Within PET-OMat-S (machine-learned potential), TaCrC2 (P4/mmm) is found to have an energy of formation of -0.18 eV/atom.
Within PBEsol, NbTa (Cmmm, orthorhombic) is found to have an energy of formation of 0.00 eV/atom.
Ba3Mg2ZnB3O9F3 (R3) was studied in PBE, where its energy of formation equals -2.83 eV/atom.
Within PBEsol, Ni$_2$CoSn (Fm-3m, cubic) is found to have an energy of formation of -0.03 eV/atom.
Within PBE, Sr2BiTaO6 (Pmm2) (remark: doubtful: it includes the strain energy of another functional's geometry) is found to have an energy of formation of -2.44 eV/atom.
Within PBEsol, Fe$_2$PtPd (P4/mmm, tetragonal) is found to have an energy of formation of -0.14 eV/atom.
Ga$_5$P$_4$Sb (Imm2, orthorhombic) was studied in PET-MAD-S 1.6 (machine-learned potential), where its energy of formation equals -0.43 eV/atom.
YLuO$_3$ (P3m1, trigonal) (P3m1 chemical order, 33% hetero-pairs) was studied in MACE-MPA-0 (machine-learned potential), where its energy of formation equals -3.70 eV/atom.
Within PBEsol, PbZnS$_2$ (P3m1, trigonal) is found to have an energy of formation of -0.49 eV/atom.
V$_2$SeS (P-6m2, hexagonal) was studied in PET-MAD-S 1.6 (machine-learned potential), where its energy of formation equals -0.79 eV/atom.
PtCu3 (Pm-3m) was studied in LDA, where its energy of formation equals -0.12 eV/atom. In experiments on it, the formation enthalpy is -43.19 kJ/mol (powder, direct synthesis calorimetry).
MoAs (P6$_3$/mmc, hexagonal) was studied in PET-MAD-S 1.6 (machine-learned potential), where its energy of formation equals -0.24 eV/atom.
Within TPSS, 4H-ZnS (P63mc) (started as P63mc) (remark: doubtful: it includes the strain energy of another functional's geometry) is found to have an energy of formation of -0.78 eV/atom. Experimentally, ZnS (phase not stated) has a formation enthalpy of -202.9 kJ/mol, or -1.051 eV/atom (298 K).
RbBiRu2O6 (P4/mmm) was studied in optB86b-vdW (remark: doubtful: it includes the strain energy of another functional's geometry), where its energy of formation equals -1.28 eV/atom.
TiNb$_2$N$_3$ (C2/m, monoclinic) was studied in PBE (remark: doubtful: it includes the strain energy of another functional's geometry), where its energy of formation equals -1.44 eV/atom.
Pt2CuAu (Fm-3m) was studied in PBEsol, where its energy of formation equals 0.08 eV/atom.
Within PET-OMat-S+D3(BJ) (machine-learned potential), CaI$_2$ (Pnnm, orthorhombic) is found to have an energy of formation of -1.91 eV/atom. In the lab, CaI2 (P-3m1) shows a formation enthalpy of -535.9 kJ/mol (298 K).
W$_2$MoO$_9$ (P4/mmm, tetragonal) was studied in revPBE (remark: doubtful: it includes the strain energy of another functional's geometry), where its energy of formation equals -1.90 eV/atom.
In5NP3As (Cc) (Cc order with 42% unlike pairs) was studied in PET-OMat-S (machine-learned potential), where its energy of formation equals -0.11 eV/atom.
Within r2SCAN, ErCoAgB2 (I-4m2) (remark: doubtful: it includes the strain energy of another functional's geometry) is found to have an energy of formation of 0.00 eV/atom.
Pt$_3$Co$_5$Si$_8$ (Cm, monoclinic) was studied in LDA (remark: doubtful: it includes the strain energy of another functional's geometry), where its energy of formation equals -0.70 eV/atom.
In$_2$ScAlO$_6$ (P4/mmm, tetragonal) was studied in PBE, where its energy of formation equals -1.78 eV/atom.
Within PET-OMat-S (machine-learned potential), Ti4S5TeSe2 (Cm) is found to have an energy of formation of -1.15 eV/atom.
Within PBE+D3(BJ), Ga$_4$N$_3$P (Imm2, orthorhombic) is found to have an energy of formation of -0.06 eV/atom.